DFT results

## CuGa2AsTe2 (I-4m2)
HSE06 results
computed E_g^dir: 0.93 eV

## ScIn5GaAl5TeS17 (P1)
HSE06 results
computed E_g^dir: 2.40 eV
computed band gap including spin-orbit coupling: 2.31 eV
density: 3.33 g/cm³
decomposition energy ΔE_d (compound minus competing phases): 43 meV per atom

## K2TiO3 (Cmcm, orthorhombic)
HSE06 results
computed E_g^dir: 5.18 eV

## Be2TeSe (Pca2_1, orthorhombic)
HSE06 results
computed E_g^dir: 3.30 eV

## B3 ZnO
HSE06 results
computed E_g^dir: 2.42 eV
expt.: band gap = 3.27 eV (zinc blende)

## open-framework Si (Si24) (Cmcm, orthorhombic)
HSE06 results
computed E_g^dir: 1.09 eV
expt.: smallest direct gap = 1.51 eV (single crystal, optical absorption)

## Hg9Cd9Zn2Te4S16 (P-4)
HSE06 results
computed E_g^dir: 1.03 eV
computed band gap including spin-orbit coupling: 0.89 eV

## Ag3ZnO4 (R-3m)
HSE06 results
computed E_g^dir: 1.22 eV

## rock-salt InN
r2SCAN results
computed E_g^dir: 1.26 eV
expt.: InN (wurtzite, P63mc): band gap = 0.7 eV (298 K, approximate)

## Sc6CrO12 (R-3, rhombohedral)
r2SCAN results
computed E_g^dir: 1.14 eV

## AlSb (P4_2/mnm, tetragonal)
HSE06 results
computed E_g^dir: 1.56 eV
computed band gap including spin-orbit coupling: 1.12 eV
expt.: AlSb (phase not stated): smallest direct gap = 2.2 eV (77 K), band gap = 1.6 eV (indirect, approximate absorption edge, optical absorption)

## Rb3Ca2TaO6 (C2/m, monoclinic)
r2SCAN results
computed E_g^dir: 4.24 eV